Simulation summary

DFT (r2SCAN) run on Ba2SrIn2O6 in I4/mmm, #139, (001)-oriented surface finished: E_vac − E_VBM = 4.15 eV
r2SCAN+U run on NiPtO3 in P21/c finished: ΔEf = -0.89 eV atom⁻¹
DFT (r2SCAN) run on K2TlIn9Ga6O24 in C2/m, #12, (001)-oriented surface (remark: may be polar) finished: surface energy = 2.06 J/m^2
DFT (r2SCAN) run on RuSeS in P213, (210) surface (remark: may be polar) finished: surface energy = 1.46 J/m^2
DFT (r2SCAN) run on Dy2Mg2NiCuBi4 in R3m, #160, (01-18)-oriented surface (remark: on the second side of (01−18), with the saddle 0.58 eV below the gas) finished: r2SCAN H2(g) dissociative chemisorption barrier = 0 eV
DFT (r2SCAN) run on CaCoSi2 in Pbcm, #57 finished: bulk modulus B = 111 GPa
r2SCAN+U run on FeTi5Sn2O16 in Pmmm finished: net magnetic moment μ = 0.00 μB per atom
DFT (r2SCAN) run on ThRu3 in Cmcm, #63 finished: density ρ = 12.43 g/cm3, formation energy ΔEcp relative to the most competing phases = 142 meV/atom, crystal binding energy relative to isolated atoms = 6.34 eV atom⁻¹, density of states at the Fermi energy = 0.77 per eV per atom
DFT (r2SCAN) run on Cu3PS4 in Pmn21 finished: bulk modulus B = 88 GPa
r2SCAN+U run on La2AlMoO6 in P21/c finished: V/N = 12.2 Å3/atom
DFT (r2SCAN) run on ordered Sc0.5Al0.5N in P6_3mc, #186 finished: bulk modulus B = 183 GPa
DFT (r2SCAN) run on CoGa3 in P42/mnm finished: V/N = 15.3 Å3/atom; vs experiment: volume 15.64 Å³/atom (diffraction)
DFT (r2SCAN) run on Y3In2Al3O12 in Ia-3d, #230 finished: bulk modulus B = 169 GPa
DFT (r2SCAN) run on RbBS2 in R-3c finished: ΔEf = -1.02 eV atom⁻¹
r2SCAN+D4 run on AlIrTe4 in P2/m finished: bulk modulus B = 58 GPa
DFT (r2SCAN) run on FeNiRh2Zn2 in P-3m1, #164 finished: ΔEf = -0.34 eV atom⁻¹
hybrid DFT (HSE06) run on α-NaFeO2-type SrHfN2 in R-3m, #166 finished: net magnetic moment μ = 0.00 μB per atom
DFT (r2SCAN) run on Na2GeTeO6 in R3 finished: V/N = 12.0 Å3/atom; vs experiment: Na2GeTeO6 (P-31c): volume 11.96 Å³/atom (diffraction)
r2SCAN+rVV10 run on Al6ON5Cl in Cc finished: bulk modulus B = 103 GPa
DFT (r2SCAN) run on scandium(III) telluride (Sc2Te3) in C2/c, #15 finished: ΔEf = -1.40 eV atom⁻¹
HSE06+D3 run on Mg5TeSe3S in Cm finished: V/N = 19.9 Å3/atom
hybrid DFT (HSE06) run on ordered In0.25Al0.75P in P-43m, #215 finished: ΔEf = -0.63 eV atom⁻¹
band alignment (HSE06, as a correction to r2SCAN+rVV10) run on wurtzite magnesium telluride, (10-10)-oriented surface, atoms: as cut, against: CdTe finished: HSE06 conduction band offset relative to CdTe = 2.05 eV, Ev(CdTe) − Ev at the HSE06 level = -0.27 eV, HSE06 limiting barrier height for carriers from CdTe = -0.27 eV
r2SCAN+rVV10 run on KAlOS in Cmce, #64 finished: density ρ = 2.26 g/cm3, formation energy ΔEcp relative to the most competing phases = 107 meV/atom, crystal binding energy relative to isolated atoms = 4.82 eV atom⁻¹